ordered Sn$_{0.75}$Ge$_{0.25}$C, two-dimensional structure; PBE (remark: doubtful: the cell and its end members may not have kept one structure); mixing enthalpy ΔH$_{mix}$ with respect to GeC and SnC in the same 2D structure 36.06 meV per atom
Ti$_{3}$C$_{2}$Ge (P6$_{3}$/mmc); r2SCAN; D(E) averaged from about 0.4 eV below to about 0.4 eV above E$_{F}$ 0.305 states/eV per atom
TiHf$_{5}$N$_{6}$ (P$\bar{3}$m1), C incorporated on the N sublattice (site 2 of 3), 4.17% C substitution; PBE; D(E) averaged from about 0.4 eV below to about 0.4 eV above E$_{F}$ 0.317 states/eV per atom
ordered CoGe$_{0.5}$Si$_{0.5}$ (001) (P2$_{1}$), 4.5 Å thick layer; PET-OMat-S (machine-learned potential); surface energy per unit area 1.7 J m-2
Pb$_{2}$SnCd$_{3}$Au$_{9}$ (R3); PBEsol; D(E) averaged from about 0.4 eV below to about 0.4 eV above E$_{F}$ 0.304 states/eV per atom
CoNi2Ge6 (Immm); rSCAN (remark: doubtful: it includes the strain energy of another functional's geometry); heat of formation -0.1 eV atom⁻¹
WNa$_{3}$N$_{3}$ (Cc); PBE; heat of formation -0.5 eV atom⁻¹; vs expt.: formation enthalpy = -358.7 kJ/mol, or -0.5311 eV/atom (high-temperature calorimetry)
tin monocarbide (001) (Pnnm), 3.5 Å thick layer; PBE (remark: doubtful: it includes the strain energy of another functional's geometry); surface energy per unit area 0.4 J m-2